| Formula | Symmetry | Case | Theory | V/N [Å^3/atom] | experiment |
|---|---|---|---|---|---|
| beryllium | P6₃/mmc | - | DFT-r2SCAN | 7.9 | volume = 8.11 Å³/atom (diffraction) |
| cristobalite-type boron phosphate | - | (110)-plane biaxial strain: +1.5% | MACE-MPA-0 (machine-learned potential) | 11.3 | unstrained BPO4 (I-4): volume = 10.38 Å³/atom (diffraction) |
| A15 V3Pt | Pm-3n | - | DFT (LDA) | 13.1 | volume = 13.95 Å³/atom (diffraction) |
| lithium iodate | P6₃ | - | SevenNet-0 (machine-learned potential) | 13.9 | volume = 13.44 Å³/atom (diffraction) |
| ordered Cs₀.₅Rb₀.₅I | P4/mmm | - | DFT (LDA) | 48.6 | - |
| Cu3Au-type Pb₃Na | - | - | PET-OMAD-S (machine-learned potential) | 28.6 | volume = 28.93 Å³/atom (diffraction) |
| titanium mononitride | - | at 5 GPa | DFT-r2SCAN | 9.4 | TiN (Fm-3m) at ambient pressure: volume = 9.49 Å³/atom (diffraction) |
| NiCuAl | P3m1 | - | DFT-r2SCAN | 12.1 | - |
| SrGa4 | I4/mmm | - | r²SCAN+D3(BJ) | 20.6 | volume = 21.22 Å³/atom (120 K, diffraction) |
| B3 beryllium telluride | - | at 2 GPa | GFN1-xTB (tight binding) | 21.0 | - |
| dihafnium silicide | I4/mcm | - | SevenNet-l3i5 (machine-learned potential) | 18.7 | - |
| zinc-blende mercuric selenide | F4̄3m | at 8 GPa | PBE+D4 | 26.4 | HgSe (F-43m) at ambient pressure: volume = 28.07 Å³/atom (diffraction) |
| NbHfSi₂ | R3̄m | - | DFT-r2SCAN | 17.9 | - |
| distrontium germanide | Pnma | - | DFT-PBEsol | 32.5 | volume = 33.67 Å³/atom (diffraction) |
| sphalerite (zinc(II) sulfide) | - | - | DFT (LDA) | 18.5 | volume = 19.84 Å³/atom (diffraction) |
| hafnium mononitride | P6₃/mmc | - | DFT-PBEsol | 11.4 | HfN (Fm-3m): volume = 11.53 Å³/atom (diffraction) |
| PbSc₃Se₄ | Pm3̄m | - | PET-OMAD-S (machine-learned potential) | 22.0 | - |
| MoTiC | P3m1 | - | PET-OMat-S (machine-learned potential) | 12.7 | - |
| MoWN | I4₁md | - | optB88-vdW | 12.2 | - |
| GaLiSi | F4̄3m | - | PET-OMAD-S (machine-learned potential) | 16.7 | volume = 18.83 Å³/atom (diffraction) |
| LiAuGe | P63/mmc | - | MACE-MPA-0 (machine-learned potential) | 17.0 | - |
| Li₄SO | P4/mmm | - | DFT-PBEsol | 11.4 | - |
| TiNbCAs | P4/mmm | - | DFT-PBE | 14.4 | - |
| Hg₃BeTe₄ | P4̄3m | - | PET-OMAD-S (machine-learned potential) | 30.9 | - |